La₂PtAlSi₂ in Imm2
functional: revPBE
calculated Eg: 0.00 eV

TaMo₃S₈ in Pmm2, -0.8% uniaxial strain along [001]
functional: PBE
calculated Eg: 0.00 eV

ordered Ge₀.₅Si₂.₅N₄ in I-4
functional: PBE0@PBE
calculated Eg: 5.79 eV

sinoite (Si₂N₂O), -1% uniaxial strain along [100]
functional: GW (G₀W₀@PBE)
calculated Eg: 7.04 eV

NbMoSi₄ in Cmmm
functional: RPBE
calculated Eg: 0.00 eV

Ga₂AlBAs₄ in Pm
functional: MS2
calculated Eg: 0.83 eV

ScCuS₂ in P3m1, -0.8% uniaxial strain along [0001]
functional: RPBE
calculated Eg: 1.01 eV
measured: unstrained ScCuS2 (P3m1): band gap 1.8 eV (optical absorption)

ordered W₀.₅Mo₀.₅N in P3m1, P3m1 order with 6% unlike pairs
functional: PBE
calculated Eg: 0.00 eV